1. ordered ScSe$_{0.5}$Te$_{0.5}$ [R$\bar{3}$m]: HSE06 hybrid DFT electronic DOS in a window of about ±0.2 eV centered on the Fermi energy 0.419 states/eV per atom, average band velocity magnitude at E$_F$ 3.900 10⁵ m/s, G$_H$ 32.65 GPa, E$_{VRH}$ 86.00 GPa, c$_{11}$ 118.0 GPa, c$_{12}$ 59.98 GPa
2. BaSrZnAl [R3m]: r2SCAN+D3(BJ) electronic DOS in a window of about ±0.2 eV centered on the Fermi energy 1.028 states/eV per atom, average band velocity magnitude at E$_F$ 2.533 10⁵ m/s
3. Ta3TiCN3 [P4mm]: r2SCAN+SOC electronic DOS in a window of about ±0.2 eV centered on the Fermi energy 0.393 states/eV per atom
4. NiSi2 [Fm-3m], -1% biaxial strain in the (001) plane: r2SCAN meta-GGA electronic DOS in a window of about ±0.2 eV centered on the Fermi energy 0.270 states/eV per atom, average band velocity magnitude at E$_F$ 6.582 10⁵ m/s, directionally averaged bare plasma frequency 5.325 eV, unscreened plasma energy in the basal plane 5.241 eV, Drude plasma frequency for light polarized along c 5.490 eV, bulk resistivity × MFP, directional mean 13.89 10⁻¹⁶ Ω m²; vs observed: unstrained NiSi2 (Fm-3m): plasma energy 4.6 eV
5. TiNbMoIr [F$\bar{4}$3m]: SCAN electronic DOS in a window of about ±0.2 eV centered on the Fermi energy 0.315 states/eV per atom, average band velocity magnitude at E$_F$ 4.480 10⁵ m/s
6. RuIr3 [Cmmm]: vdW-DF-cx electronic DOS in a window of about ±0.2 eV centered on the Fermi energy 0.906 states/eV per atom, average band velocity magnitude at E$_F$ 6.477 10⁵ m/s, E − E(I4/mmm) 7.59 meV/atom
7. pentacopper silicide [P$\bar{6}$2m], -3% uniaxial strain along [11-20], other dimensions held: HISS electronic DOS in a window of about ±0.2 eV centered on the Fermi energy 0.210 states/eV per atom, E$_{strain}$ 5.960 meV/atom, tension-positive uniaxial stress -5.402 GPa
8. CaLuZn [I4mm], on the lattice of CaLaZn: LDA+SOC electronic DOS in a window of about ±0.2 eV centered on the Fermi energy 0.953 states/eV per atom, average band velocity magnitude at E$_F$ 3.001 10⁵ m/s
9. Ba$_2$VSbO$_6$ [Fm$\bar{3}$m]: r2SCAN+SOC (remark: doubtful: the run may have ended in a false, metastable or unconverged electronic or spin state) electronic DOS in a window of about ±0.2 eV centered on the Fermi energy 0.542 states/eV per atom
10. Sc$_2$MgSi$_2$ [P4/mbm]: HSEsol (remark: doubtful) electronic DOS in a window of about ±0.2 eV centered on the Fermi energy 0.247 states/eV per atom
11. Ge$_6$SiC [P3m1], +1.5% biaxial strain in the (0001) plane, other dimensions held: DFT-LDA electronic DOS in a window of about ±0.2 eV centered on the Fermi energy 0.090 states/eV per atom
12. NbPtAg4 [F-43m], on the lattice of NbPtCu4: DFT (PBEsol) electronic DOS in a window of about ±0.2 eV centered on the Fermi energy 0.580 states/eV per atom